DFT results

When CoGa$_{2}$Hf (#63) is calculated with PBEsol, the formation enthalpy is -0.5 eV per atom.

We ran PBEsol+DMFT on TaNbWMo (F-43m) and found that its largest persistent d-electron local moment in the paramagnet is 0.048 μ_B, its largest instantaneous d-electron local moment is 1.742 μ_B and its m*/m$_{band}$ is 1.046.

When InSe (#139) ((110) biaxial strain, ε = -1%) is calculated with r2SCAN, the lattice parameter a is 4.164 angstrom, the length of lattice vector c is 11.39 angstrom, the density is 6.515 g/cm³, the average nearest-neighbor distance ⟨d$_{NN}$⟩ is 2.634 angstrom, the shortest bond length from In to its first coordination sphere is 2.634 angstrom and the distance from In to its farthest first-shell neighbor is 2.979 angstrom. Experiment gives unstrained InSe (phase not stated) a density of 5.55 g/cm³.

When AsPdSr (#187) is calculated with sX-LDA, the average Fermi velocity is 6.829 10⁵ m/s.

We ran r2SCAN on Ag$_{2}$BiSbSe$_{4}$ (#67) and found that its DOS near E$_{F}$ (about ±0.4 eV) is 0.162 states/eV per atom.

We ran MACE-MPA-0 (machine-learned potential) on Zr2CoNiPb2 (P-4m2) and found that its B$_{0}$ is 123 GPa.

We ran B1WC on Ag$_{3}$CuTe$_{8}$Y$_{4}$ (#81) and found that its calculated lowest direct band-gap energy E$_{dir}$ is 2.590 eV.

When Cu$_{2}$InY$_{2}$ (#127) is calculated with HSE06 (remark: doubtful: it includes the strain energy of another functional's geometry), the formation enthalpy is -0.4 eV per atom.

When KN$_{2}$V (#227) is calculated with PBEsol, the Voigt-Reuss-Hill Poisson ratio ν$_{VRH}$ is 0.371, the v$_{L}$ (polycrystal) is 7.289 km/s, the transverse sound velocity v$_{t}$ of the polycrystalline aggregate is 3.304 km/s and the elastic-constant Debye temperature T$_{D}$ is 429.2 K.

When NiV (#123) is calculated with HSE06, the DOS near E$_{F}$ (about ±0.2 eV) is 0.528 states/eV per atom and the average Fermi velocity is 6.094 10⁵ m/s.

When AuGa$_{2}$Zn (#63) is calculated with PET-OMat-S (machine-learned potential), the atomic volume is 18 Å³/atom.

We ran PBEsol on GaIn$_{5}$P$_{6}$ (#156) and found that its calculated lowest direct band-gap energy E$_{dir}$ is 0.433 eV.

When anti-CdI2-type CTa$_{2}$ is calculated with r2SCAN, the DOS near E$_{F}$ (about ±0.2 eV) is 0.233 states/eV per atom, the arithmetic mean of the Voigt and Reuss shear moduli is 149.9 GPa, the E$_{VRH}$ is 379.9 GPa, the second-order elastic constant C$_{11}$ is 491.0 GPa, the second-order elastic constant C$_{12}$ is 173.8 GPa and the second-order elastic constant C$_{13}$ is 145.9 GPa.

We ran MS-B86bl on Sn$_{2}$Te$_{6}$Ti (#148) (ordered, space group R-3, 33% unlike pairs) and found that its DOS near E$_{F}$ (about ±0.4 eV) is 0.506 states/eV per atom.

When PtGe3Ni2Si3 (Amm2) (at 12 GPa) is calculated with r2SCAN, the atomic volume is 14 Å³/atom.

We ran LDA on AsHgIn (#12) (under uniaxial strain of +2.4% in the [001] direction, other dimensions fixed) and found that its calculated band gap is 0.0 eV.

We ran PET-OMat-S (machine-learned potential) on Co3CuNi4 (P2/m) and found that its atomic volume is 11 Å³/atom.

When BaBi$_{2}$MgOSr$_{2}$ (#107) is calculated with PBEsol, the atomic volume is 31 Å³/atom.

When ordered GaTe$_{0.5}$Se$_{0.5}$ (#187) (ordered, space group P-6m2, 33% unlike pairs) is calculated with HSE06+D3, the calculated band gap is 1.0 eV. In the lab, GaTe0.5Se0.5 (alloy, monoclinic, C2/m) shows a band gap of 1.8 eV (nanostructure, photoluminescence).

We ran r2SCAN on Ga$_{2}$MnNi$_{3}$ (#164) (↑↑↓ spin order) (remark: doubtful) and found that its energy relative to the ferromagnetically initialized state is -12.10 meV per Mn atom.

When Cu2CdSnSe3Te (Ama2) is calculated with r2SCAN, the formation enthalpy is -0.4 eV per atom.

When Fe$_{3}$Mn (#51) (under uniaxial strain of +4.5% in the [100] direction, other dimensions fixed) is calculated with MEAM (force field), the E$_{strained}$ − E$_{unstrained}$ is 18.94 meV per atom and the axial stress under uniaxial loading (tensile positive) is 10.81 GPa.

When Bi$_{2}$SbScTe$_{6}$ (#6) is calculated with r2SCAN+rVV10, the atomic volume is 33 Å³/atom.

We ran PET-OMAD-S+D3(BJ) (machine-learned potential) on rhombohedral S (#148) (under 1.5 GPa pressure) and found that its lowest Γ-point phonon frequency excluding acoustic modes (imaginary reported as negative) is 124.4 1/cm.